First-principles data

Compound & Space group & Case & Functional & Remark & Result & expt. \\
\hline
hexagonal cadmium telluride (CdTe) & P63/mmc, no. 194 & - & revPBE & - & C13 32.28 GPa; C33 70.34 GPa; C44 2.74 GPa & - \\
CsCl-type IrAl & - & at 6 gigapascals & vdW-DF-C09 & - & volume per atom 13.2 Å³/atom & - \\
orthorhombic ordered GaAs0.5Sb0.5 & Pmm2, no. 25 & - & r2SCAN & - & volume per atom 25.7 Å³/atom & - \\
monoclinic Ni-Cu compound NiCu5 & C2/m, no. 12 & - & vdW-DF & - & volume per atom 12.4 Å³/atom & - \\
monoclinic barium vanadium oxide (Ba3V4O9) & C2, no. 5 & - & PBE+U & - & magnetic moment per atom 0.50 μB per atom & - \\
tetragonal barium calcium niobium oxide (BaCaNb2O6) & P4/mmm, no. 123 & uniaxial strain ε = +2.25% along [100] & optB88-vdW & - & density of states within about 0.2 eV of the Fermi energy 0.249 states/eV per atom & - \\
orthorhombic ordered In0.75Ga0.25P & Amm2, no. 38 & - & HSE06@PBE & - & calculated Eg^dir 1.335 eV & In0.75Ga0.25P (P63mc): band gap = 1.6 eV (nanostructure, 10 K, photoluminescence assigned to band-to-band emission) \\
tetragonal barium tantalum tin oxide (Ba2TaSnO6) & P4/mmm, no. 123 & - & r2SCAN & - & mass density 7.388 g/cm3; average distance from each atom to its closest neighbor 2.203 Å; a-axis lattice constant 6.029 Å; c lattice constant 4.145 Å; ⟨dNN⟩ (Ba site, 12-fold coordination) 2.990 Å & - \\
rhombohedral GdZnPO & R-3m, no. 166 & uniaxial strain ε = -0.5% along [1-100] & PBEsol & - & average transverse strain 0.133 % & - \\
orthorhombic Fe-Pt-Pd compound Fe2PtPd & Cmmm, no. 65 & at 2 gigapascals & LDA (VWN) & - & density of states within about 0.2 eV of the Fermi energy 0.673 states/eV per atom; mean carrier speed at the Fermi energy 4.194 10⁵ m/s; spin polarization near the Fermi level -41.07 %; highest spin moment of any atom 2.822 μB & - \\
AlB3N4 & Imm2 & - & PBE+D3(BJ) & without LO-TO splitting & top zone-centre optical mode 1523 cm-1 & - \\
alpha-GeSe & - & -2% isotropic strain within the (100) plane & GW (G₀W₀@PBEsol) & - & calculated Eg^dir 0.841 eV & unstrained GeSe (Pnma): smallest direct gap = 1.15 eV (single crystal, room-temperature absorption) \\
α-HGaO2 & Pnma, no. 62 & - & rSCAN & - & hole effective mass mh* harmonically averaged over directions 3.127 m0 & - \\
GeSc2S2Te2 & R3m & - & vdW-DF-cx & - & me* 0.51 m0 & - \\
calcite-type GaBO3 & R-3c, no. 167 & [1-100] axis strained by -1.5%, remaining dimensions unchanged & PET-OMAD-S (machine-learned potential) & - & total energy per atom referenced to zero strain 2.551 meV per atom; applied uniaxial stress (σ > 0 for tension) -6.388 GPa & - \\
trigonal vanadium niobium nitride (VNbN2) & P-3m1, no. 164 & - & MACE-MPA-0 (machine-learned potential) & - & C44 126.1 GPa; ν_VRH 0.305; longitudinal wave speed cL in a polycrystal 8.402 km s⁻¹; shear sound speed (polycrystalline) 4.454 km s⁻¹; Debye temperature from elastic wave velocities 689.4 K & - \\